DFT results

At the DFT (r2SCAN) level, Na2ZnSiO4 (sodium zinc orthosilicate) (Pc) (+1.2% (001) biaxial strain) shows a volume of 12.6 Å³/atom. Experimentally, unstrained Na2ZnSiO4 (Pc) has a volume of 12.51 Å³/atom (diffraction).
According to DFT (PBE), CdP2 (cadmium diphosphide) (P2_1/c) has a formation energy of -0.14 eV/atom.
At the MACE-MPA-0 (machine-learned potential) level, VNi2AlO6 (R3) shows a bulk modulus of 193 GPa.
According to SevenNet-0 (machine-learned potential), In5P2Sb3 (I-4m2) (remark: without LO-TO splitting) has a highest zone-center phonon of 267 cm-1.
According to DFT (PBE), rutile tin dioxide (ε_[001] = +1.5%, uniaxial) has a volume of 12.7 Å³/atom. In experiments on unstrained SnO2 (P42/mnm), the volume is 11.91 Å³/atom (diffraction).
At the DFT (PBEsol) level, PdNiGeSi (Pm) (P = 9 GPa) shows a volume of 13.2 Å³/atom.
At the GW (G0W0@PBEsol) level, WO3 (Pm-3m) shows a theoretical band gap of 1.03 eV. When WO3 (phase not stated) is measured, the band gap is 2.8 eV (orthorhombic).
According to PET-OMat-S (machine-learned potential), TlBiCr2O6 (Pmm2) has a volume of 13.6 Å³/atom.
At the PET-OMat-S (machine-learned potential) level, PdPtNi2 (R-3m) shows a shear modulus (Hill average) of 81.66 GPa, a Young's modulus (Hill average) of 215.2 GPa, an elastic constant C11 of 319.7 GPa, an elastic constant C12 of 146.3 GPa, an elastic constant C13 of 124.5 GPa and an elastic constant C33 of 341.8 GPa.
At the MACE-MPA-0 (machine-learned potential) level, MoNiSi4 (R-3m) (remark: doubtful: it relaxed to a cell whose proportions differ from the given one's by over 8%) shows a bulk modulus of 153 GPa.
At the RPBE+D3 level, InAlSb2 (R3m) (remark: doubtful: it includes the strain energy of another functional's geometry) shows an energy relative to the F-43m structure of -1.22 meV/atom.
At the PET-OMAD-S (machine-learned potential) level, delafossite CuInO2 (R-3m) (+1.5% biaxial strain in the (0001) plane) (remark: without LO-TO splitting) shows a highest zone-center phonon of 646 cm-1. In experiments on unstrained CuInO2 (3-layer polytype, R-3m), the highest zone-centre phonon is 678 cm⁻¹ (powder, Raman).